GFN1-xTB (tight binding) gives ordered In0.4Ga0.4Al0.2P in R3m (P = 1 GPa) a mean atomic volume of 23 Å³ per atom.
GFN1-xTB (tight binding) gives Ti2CN in R-3m (under biaxial strain of +0.75% in the (0001) plane) a mean atomic volume of 10 Å³ per atom.
DFT (r2SCAN) gives ordered CdSe0.25Te0.75 in Pmm2 a mean atomic volume of 34 Å³ per atom.
CHGNet 0.3.0 (machine-learned potential) gives MnCoSn2O6 in R3 (under biaxial strain of +1.5% in the (0001) plane) (remark: not the ground state) a mean atomic volume of 12 Å³ per atom.
DFT (PBE) predicts that ordered Sc0.25Ga0.25Al0.5N in P-42m has a mean atomic volume of 12 Å³ per atom.
DFT (PBE) gives CoCu2 in P-3m1 a mean atomic volume of 12 Å³ per atom.
PBE+D3(BJ) gives cubic CsPbBr3 in Pm-3m (-3% uniaxial strain along [110]) a mean atomic volume of 42 Å³ per atom. Experimentally, unstrained CsPbBr3 (Pm-3m) has a volume of 40.45 Å³/atom (diffraction).
PET-OMat-S (machine-learned potential) predicts that NiAs-type vanadium monophosphide has a mean atomic volume of 13 Å³ per atom. In the lab, VP (P63/mmc) shows a volume of 13.62 Å³/atom (diffraction).
DFT-LDA gives ZrCuSi2 in P4/nmm (under biaxial strain of -1% in the (001) plane) a mean atomic volume of 15 Å³ per atom.
PET-OMat-S (machine-learned potential) gives HfGe2Si3N8 in Cm a mean atomic volume of 10 Å³ per atom.
Stillinger-Weber (force field) predicts that CdZnS2 in R3m has a mean atomic volume of 22 Å³ per atom.
PET-OMat-S (machine-learned potential) predicts that CoNi2Cu2 in R3m (at 10 GPa) has a mean atomic volume of 11 Å³ per atom.
DFT (PBEsol) predicts that LiAg3 in Pm-3m has a mean atomic volume of 16 Å³ per atom.
MACE-MPA-0+D3(BJ) (machine-learned potential) predicts that TaVO5 in I4mm has a mean atomic volume of 17 Å³ per atom. As measured, TaVO5 (Pnma) has a volume of 16.19 Å³/atom (diffraction).
PW91 gives Ba3Hf2SnO9 in P-3m1 a mean atomic volume of 15 Å³ per atom.
PET-MAD-S 1.6 (machine-learned potential) gives Sn5ZnP2BiAs in Amm2 a mean atomic volume of 27 Å³ per atom.